Calculated properties

crystal & symmetry & system & theory & remark & result & experiment \\
\hline
AlBN2 & #6 & (100) in-plane biaxial strain of +3.6% & r²SCAN+rVV10 & - & calculated band gap 1.95 eV & - \\
Mo3Nb3Pt2 & R32 & - & DFT-HSE06 & doubtful: the average over energy may be far from the value at the Fermi level itself, and can even change the other way & average DOS within approximately ±0.2 eV of the Fermi level 0.776 states/eV per atom & - \\
Ti2Rh2Co3Ni & Fmmm & - & DFT-PBEsol & - & average DOS within approximately ±0.4 eV of the Fermi level 1.187 states/eV per atom; modulus of rigidity (Hill average) 128.0 GPa; VRH-averaged elastic modulus E 326.3 GPa; highest zone-center phonon frequency of the computed cell 293.4 1/cm; mixing enthalpy with respect to P4/mmm TiRhCo2 and P4/mmm TiRhNi2 5.81 meV per atom; νH 0.275 & - \\
Zr2GaC & #160 & - & DFT-r2SCAN & doubtful: the cell's symmetry or starting geometry may have kept it from a lower structure & room-temperature resistivity 34.1 μΩ·cm & - \\
zinc-blende AlP & F-43m & +3% biaxial strain in the (111) plane & HSE06+BSE & - & refractive index at 589 nm including excitonic effects 3.193 & unstrained AlP (zincblende, F-43m): refractive index 3 (298 K) \\
HgZnS2 & #33 & - & DFT-HSE06 & without LO-TO splitting & highest optical phonon frequency at Γ 320 1/cm & - \\
MoNiGe2 & #99 & - & MS-B86bl & - & average DOS within approximately ±0.2 eV of the Fermi level 0.640 states/eV per atom; average band velocity magnitude at EF 3.686 10⁵ m/s & - \\
SrAl2C2 & #164 & (0001) in-plane biaxial strain of +0.8% & rSCAN & - & strain energy 1.605 meV per atom; mean biaxial stress (tension positive) 2.355 GPa & - \\
TaRu2Ge & #225 & - & TM & - & mean atomic volume 14.6 Å^3/atom & - \\
Na3TeF & #221 & - & mBEEF & - & mean atomic volume 20.0 Å^3/atom & - \\
Ca2PtB & #160 & - & DFT-HSE06 & - & calculated band gap 0.00 eV & - \\
In3PAs2 & #119 & - & PET-MAD-S 1.6 (machine-learned potential) & - & B0 59 GPa & - \\
HfPbO4 & Pmmm & - & DFT-HSE06 & - & calculated band gap 1.75 eV & - \\
FeGeF6 & #148 & - & MS-PBEl & doubtful: the run may have ended in a false, metastable or unconverged electronic or spin state & average DOS within approximately ±0.2 eV of the Fermi level 0.662 states/eV per atom; spin polarization near the Fermi level -100 % & - \\
chalcopyrite AgInSe2 & I-42d & +0.5% biaxial strain in the (110) plane & PET-OMat-S (machine-learned potential) & - & mean atomic volume 29.1 Å^3/atom & unstrained AgInSe2 (I-42d): volume 27.27 Å³/atom (diffraction) \\
In5GaS8 & I-4 & at 2 GPa & DFT-r2SCAN & without LO-TO splitting & highest optical phonon frequency at Γ 322 1/cm & - \\